Computed values

compound & space group & case & method & result & experiment \\
\hline
Y3As2Bi & P-3m1 & - & r2SCAN & cell length a 4.207 Å; length of lattice vector c 20.97 Å; ρ$_{calc}$ 6.464 g/cm^3; ⟨d$_{NN}$⟩ 2.955 Å & - \\
Mn2Ge & P63/mmc & -2% uniaxial strain along [0001] & PET-OMat-S (machine-learned potential) & strain-induced change in total energy 3.454 meV per atom; uniaxial tensile stress (negative in compression) -4.523 GPa & - \\
Rh-Co-Ni-Ga compound RhCo$_{3}$Ni$_{2}$Ga$_{6}$ & I4/mmm, No. 139 & - & optPBE-vdW & magnetic moment per atom 0.13 μ_B/atom & - \\
BaLa2MgS5 & I4/mcm & -1% uniaxial strain along [110] & PBEsol & calculated band-gap energy 1.24 eV & - \\
C$_{6}$H$_{8}$Cl$_{2}$N$_{2}$Pt & P2/c, No. 13 & - & r²SCAN+rVV10 & mean Pt-site bond distance (CN = 2) 2.030 Å & - \\
Zn2Hg2SSe3 & P-421m & - & PBEsol & strong-absorption onset (α = 10 μm⁻¹) 1.552 eV; optical reflectance for 589 nm light 29.80 %; k at 589 nm 0.881; n at 193 nm 1.980; k at 193 nm 1.817 & - \\
In-Cu compound In$_{2}$Cu & P-3m1, No. 164 & - & MS1 & DOS within ~0.2 eV of E$_{F}$ 0.357 states/eV per atom & - \\
Cu-Ag compound CuAg$_{5}$ & Cmmm, No. 65 & -1.5% biaxial strain parallel to (001) & PBEsol & strain-induced change in total energy 2.957 meV per atom; average in-plane stress (tensile positive) -1.777 GPa & - \\
Sc$_{6}$AlGaO (scandium aluminum gallium oxide) & P4/nmm, No. 129 & - & PBEsol & average volume per atom 18.3 Å³ per atom & - \\
Ca2AuO2I & R-3m & +1.5% biaxial strain in the (10-10) plane & HSE06 & calculated band-gap energy 2.76 eV & - \\
YLuCl$_{2}$Br$_{4}$ & C2, No. 5 & - & optB88-vdW & average volume per atom 32.0 Å³ per atom & - \\
YFeB (yttrium iron boride) & P4/nmm, No. 129 & - & PBEsol & magnetic moment per atom 0.25 μ_B/atom & - \\
Ga$_{5}$P$_{2}$AsSb$_{2}$ & I-4m2, No. 119 & -3% biaxial strain in (001), no Poisson relaxation & HSE06 & calculated lowest direct bandgap 1.185 eV & - \\
monoclinic ZrO$_{2}$ & P2$_{1}$/c, No. 14 & - & MN15 & calculated band-gap energy 7.02 eV & band gap 5.5 eV \\
MoWTl$_{2}$O$_{8}$ (molybdenum tungsten thallium oxide) & Immm, No. 71 & - & PBEsol+DMFT & largest long-lived d-shell local moment in the paramagnetic state 0.651 μ_B; largest instantaneous d-shell magnetic moment 1.686 μ_B; quasiparticle mass enhancement 1.565 & - \\
Tm$_{2}$O$_{2}$Te & P-3m1, No. 164 & - & PBEsol & average volume per atom 18.3 Å³ per atom & - \\